Simulation summary

TM gives LaSi₂NbO₈ (No. 119) a harmonic mean of the directional hole effective masses of 1.325 mₑ. r2SCAN meta-GGA predicts that Sc₂O₂S (No. 164) has a V/N of 14 Å³ per atom. As measured, Sc2O2S (P63/mmc) has a volume of 13.43 Å³/atom (diffraction).